Simulation summary

LiGaGeSe4 (I-4, no. 82) by r2SCAN+rVV10 => volume 24.2 A^3/atom
Rb2KScF6 (I4/m) by r²SCAN => volume 18.1 A^3/atom; vs expt.: volume 18.27 Å³/atom (240 K, diffraction)
KBeCl3 (R32, no. 155) by HSE06 => volume 32.9 A^3/atom
Rb2Na5CaH4 (P4/mmm, no. 123) by r²SCAN => volume 28.6 A^3/atom
MoI2F6 (Fmm2, no. 42) by optB86b-vdW => volume 20.9 A^3/atom
CuSbTe (Cmcm, no. 63) by rev-vdW-DF2 => volume 25.9 A^3/atom
NbI2Cl3 (C222_1, no. 20) by r2SCAN+rVV10 => volume 30.4 A^3/atom
ZnGeSbP (P2221) by r2SCAN+rVV10 => volume 23.5 A^3/atom